| Crystal | Symmetry | System | Method | Average volume per atom [A^3/atom] | experimental value |
|---|---|---|---|---|---|
| B2 rubidium bromide | - | - | PBE | 37.0 | RbBr (Fm-3m): volume = 40.65 Å³/atom (diffraction) |
| B2 ZrRu | Pm-3m | -3% biaxial strain in the (001) plane | PBE | 16.8 | unstrained ZrRu (Pm-3m): volume = 17.21 Å³/atom (diffraction) |
| B1 zinc oxide | - | - | LDA | 9.5 | ZnO (P63mc): volume = 11.90 Å³/atom (298 K, diffraction) |
| wurtzite cadmium selenide | - | - | PBE+D3 | 28.4 | volume = 28.05 Å³/atom (diffraction) |
| Li3In2 | R-3m | - | PBE | 19.1 | volume = 19.18 Å³/atom (diffraction) |
| 2H-CuGaO2 | P63/mmc | - | PBEsol | 10.9 | CuGaO2 (R-3m): volume = 11.32 Å³/atom (diffraction) |
| Pt2CuAl | P4/mmm | - | PET-OMAD-S (machine-learned potential) | 13.6 | - |
| B2 RuGa | Pm-3m | - | r2SCAN | 13.5 | volume = 13.64 Å³/atom (diffraction) |
| Mg3ScB8 | P6/mmm | - | PET-OMAD-S (machine-learned potential) | 9.6 | - |
| B32 lithium aluminide | - | - | PW91 | 16.1 | - |
| BN | F-43m | -2% biaxial strain in the (110) plane | PET-MAD-S 1.6 (machine-learned potential) | 5.6 | unstrained BN (F-43m): volume = 5.91 Å³/atom (diffraction) |
| hexagonal WC | P-6m2 | at 5 GPa | PBEsol | 10.2 | WC (P-6m2) at ambient pressure: volume = 10.38 Å³/atom (300 K, diffraction) |
| RuTaAl2 | I4/mmm | - | PBEsol | 15.1 | - |
| zinc-blende ZnS | F-43m | - | PET-OMAD-S (machine-learned potential) | 19.2 | volume = 19.09 Å³/atom (diffraction) |
| NbRuCo2 | P4/mmm | - | SevenNet-l3i5 (machine-learned potential) | 13.2 | - |
| MgScB4 | Pmmm | - | PET-OMAD-S (machine-learned potential) | 9.6 | - |
| CsCl-type AgCd | - | +1.2% uniaxial strain parallel to [111] | r2SCAN | 18.8 | unstrained AgCd (Pm-3m): volume = 18.46 Å³/atom (diffraction) |
| NiSi2 | Fm-3m | at 15 GPa | PBEsol | 12.1 | NiSi2 (Fm-3m) at ambient pressure: volume = 13.17 Å³/atom (diffraction) |
| ZrSiC2 | P3m1 | -3% biaxial strain in the (0001) plane | r2SCAN | 12.9 | - |
| NaNCO | R3m | (0001) biaxial strain, ε = +2.4% | LDA | 13.5 | unstrained NaNCO (R3m): volume = 13.93 Å³/atom (diffraction) |
| rock-salt NbC | Fm-3m | at 2.5 GPa | r2SCAN | 11.2 | NbC (Fm-3m) at ambient pressure: volume = 11.16 Å³/atom (diffraction) |
| antifluorite sodium selenide | - | -1.5% uniaxial strain parallel to [001] | rSCAN | 25.9 | unstrained Na2Se (Fm-3m): volume = 26.31 Å³/atom (diffraction) |
| BaMg2Sb2 | P-3m1 | - | PBEsol | 31.6 | volume = 31.92 Å³/atom (diffraction) |
| wurtzite AlN | P63mc | at 5 GPa | AM05 | 10.3 | AlN (P63mc) at ambient pressure: volume = 10.43 Å³/atom (diffraction) |